Calculated properties

1. ordered KTa₀.₅Nb₀.₅O₃ (Pmm2, orthorhombic): MACE-MPA-0 (machine-learned potential) atomic volume 13.4 Å³ per atom
2. GaAlAsSb (P3m1), +1% biaxial strain in the (0001) plane: PBE+D4 atomic volume 26.0 Å³ per atom
3. AlN (F-43m, cubic): PBE+D3(BJ)+SOC atomic volume 10.5 Å³ per atom [experiment: AlN (P63mc): volume 10.43 Å³/atom (diffraction)]
4. YSc₂N₃ (Immm, orthorhombic): PBEsol atomic volume 12.3 Å³ per atom
5. L12 Pt₃Ga, -0.75% axial strain in the [111] direction: PBEsol atomic volume 14.7 Å³ per atom [experiment: unstrained Pt3Ga (P4/mbm): volume 14.76 Å³/atom (diffraction)]
6. CoNi₃Si₄ (Pm, monoclinic): MACE-MPA-0 (machine-learned potential) atomic volume 11.9 Å³ per atom
7. PtNi3Ge2Si2 (Pm), +3% uniaxial strain along [001]: PBEsol atomic volume 13.4 Å³ per atom
8. hexagonal close-packed Pb: PET-OMat-S (machine-learned potential) atomic volume 32.4 Å³ per atom [experiment: volume 29.31 Å³/atom (diffraction)]